Crystal & Symmetry & System & expt. & Functional & Remark & Result \\
\hline
VMo2 & I4/mmm & - & - & MS0 & - & electronic DOS in a window of about ±0.2 eV centered on the Fermi energy 0.502 states/eV per atom; mean Fermi velocity ⟨v$_{F}$⟩ 6.828 10⁵ m/s \\
Zr$_{3}$O & P6$_{3}$22, #182 & +1% equibiaxial strain in (0001) & - & HSE & - & electronic DOS in a window of about ±0.2 eV centered on the Fermi energy 0.430 states/eV per atom \\
fct PtCo & - & -1.5% equibiaxial strain in (001) & PtCo (P4/mmm): ordered moment 1.7 μB (for Co, on a powder) & HSE03 & doubtful: the run may have ended in a false, metastable or unconverged electronic or spin state & electronic DOS in a window of about ±0.2 eV centered on the Fermi energy 0.433 states/eV per atom; near-E$_{F}$ spin polarization -43.89 %; maximum site-projected spin moment 2.444 μB \\
Ca2Au2Cu3 & C2/m & +2.4% uniaxial strain along [001], other dimensions held & - & GGA-PBEsol & - & electronic DOS in a window of about ±0.2 eV centered on the Fermi energy 0.319 states/eV per atom; strain-induced change in total energy 3.393 meV per atom; uniaxial stress (+ tensile, − compressive) 2.495 GPa \\
CoFeSc$_{4}$ & P4/mmm, #123 & - & - & DFT-LDA & - & electronic DOS in a window of about ±0.2 eV centered on the Fermi energy 0.891 states/eV per atom; maximum site-projected spin moment 0.001 μB \\
Zn$_{4}$Pt$_{5}$Fe & P4/mmm, #123 & - & - & rVV10 & - & electronic DOS in a window of about ±0.2 eV centered on the Fermi energy 0.400 states/eV per atom; near-E$_{F}$ spin polarization -35.30 %; arithmetic mean of the Voigt and Reuss shear moduli 62.73 GPa; aggregate Young's modulus Y (VRH) 167.7 GPa; elastic tensor component C$_{11}$ 282.9 GPa; elastic tensor component C$_{12}$ 94.50 GPa \\
GaIn$_{2}$Mg$_{3}$Ca$_{3}$ & P$\bar{6}$2m, #189 & - & - & DFT-LDA & doubtful & electronic DOS in a window of about ±0.2 eV centered on the Fermi energy 0.526 states/eV per atom \\
BiSnAs$_{2}$ & R3m, #160 & - & - & HSE & - & electronic DOS in a window of about ±0.2 eV centered on the Fermi energy 0.478 states/eV per atom; mean Fermi velocity ⟨v$_{F}$⟩ 6.469 10⁵ m/s \\
Sc2FeRu3C2P2 & Cm & - & - & r²SCAN & - & electronic DOS in a window of about ±0.2 eV centered on the Fermi energy 0.376 states/eV per atom \\
Ni$_{4}$CoY$_{2}$Si$_{3}$ & P$\bar{4}$m2, #115 & under 6 GPa & - & DFT-LDA & - & electronic DOS in a window of about ±0.2 eV centered on the Fermi energy 0.860 states/eV per atom; near-E$_{F}$ spin polarization -19.90 %; maximum site-projected spin moment 1.176 μB \\
Pd$_{2}$Ta$_{3}$ & I4/mmm, #139 & -3% equibiaxial strain in (100) & - & LAK & - & electronic DOS in a window of about ±0.2 eV centered on the Fermi energy 0.690 states/eV per atom \\
Hf$_{2}$Ru$_{2}$C$_{3}$ & C2/m, #12 & - & - & r²SCAN & - & electronic DOS in a window of about ±0.2 eV centered on the Fermi energy 0.497 states/eV per atom \\
Ni$_{2}$IrV$_{2}$Si$_{4}$ & P3m1, #156 & uniaxial strain ∥ [0001]: +1% & - & rMS-RPBEl & - & electronic DOS in a window of about ±0.2 eV centered on the Fermi energy 0.414 states/eV per atom; near-E$_{F}$ spin polarization 32.89 %; maximum site-projected spin moment 0.791 μB \\
CrB-type tantalum monoboride & - & +1% equibiaxial strain in (001) & - & HSE & - & electronic DOS in a window of about ±0.2 eV centered on the Fermi energy 0.187 states/eV per atom; mean Fermi velocity ⟨v$_{F}$⟩ 7.405 10⁵ m/s \\
Bi$_{2}$Rb$_{3}$Cs$_{3}$ & P3m1, #156 & -0.8% equibiaxial strain in (0001) & - & GGA-PBEsol & - & electronic DOS in a window of about ±0.2 eV centered on the Fermi energy 0.519 states/eV per atom; strain-induced change in total energy 0.567 meV per atom; half-trace of the in-plane stress tensor (compression negative) -0.204 GPa \\
MoIrAu & P21/m & - & - & r2SCAN+rVV10 & - & electronic DOS in a window of about ±0.2 eV centered on the Fermi energy 0.589 states/eV per atom \\